Computed values

With DFT-r2SCAN, we obtain for a Cu substitutional on Rh (CuRh) in Ca₂RhPdSn₄ in Amm2, no. 38 (site fraction 1/4) a substitution energy of 1.30 eV.

With DFT-r2SCAN, we obtain for a neutral Ta vacancy in La2TaN3O in Immm (35-atom cell) a mean outward shift of the defect site's first shell of neighbours of 0.099 Å and a largest shift of a host atom of 0.224 Å.

Calculations on an atomically thin sheet of ZrSnS₂Se₂ in C2/m, no. 12 (layer number N = 1) with r2SCAN-L yield an ionization energy of 6.34 eV.

Calculations on a neutral vacancy on the Sc sublattice (VSc) (site 3 of 3) in Sc₂S₃ in R-3, no. 148 (30 atoms/cell) with DFT-PBEsol (remark: doubtful: the moment doesn't fit the electron count, so bands are partly filled on this k-mesh) yield a net spin moment of the cell of 1.127 μB and a largest spin moment on one atom of 0.120 μB.

Calculations on V₃FePt₁₂ in P4/mmm, no. 123 with DFT-HSE06 (remark: doubtful) yield an energy of formation of -0.63 eV/atom.

Calculations on gamma-CuI in F-43m, no. 216 with DFT-r2SCAN yield a volume of 27.3 Å³/atom. Measurements on it find a volume of 27.74 Å³/atom (diffraction).

Calculations on a neutral vacancy on the Te sublattice (VTe) (site 3 of 3) in MgZn₂Te₃ in Cmc2₁, no. 36 (24-atom cell, μ_i = μ_i(pure element)) with TM (remark: doubtful: it includes the strain energy of another functional's geometry) yield a defect formation energy of 3.41 eV.

With DFT-r2SCAN, we obtain for Cu2FeGe3 in Cmmm a density of states within about 0.4 eV of the Fermi level of 0.475 states/eV per atom, a spin polarisation near the Fermi level of -15.01 % and a largest spin moment on one atom of 1.968 μB.

With DFT-HSE06, we obtain for a neutral vacancy on the Sc sublattice (VSc) (13-fold site) in Sc₄RuAg₃ in P4/mmm, no. 123 (32 atoms/cell) a density of states within about 0.4 eV of the Fermi level of 0.576 states/eV per atom.

With PBEsol+SOC, we obtain for Fe₂AlB₂ MAB phase a density of states within about 0.4 eV of the Fermi level of 0.497 states/eV per atom, a largest spin moment on one atom of 1.205 μB and a largest orbital moment on one atom, in size of 0.005 μB. In the lab, it shows an ordered moment of 1.4 μB (orthorhombic AlFe2B2 type, for Fe, neutron powder diffraction).

Calculations on Sc₆IrAg₅ in Cmmm, no. 65 with DFT-HSE06 yield a density of states within about 0.4 eV of the Fermi level of 0.553 states/eV per atom.

With HISS, we obtain for Mn₂PtCu in F222, no. 22 (remark: not the ground state) a volume of 15.1 Å³/atom.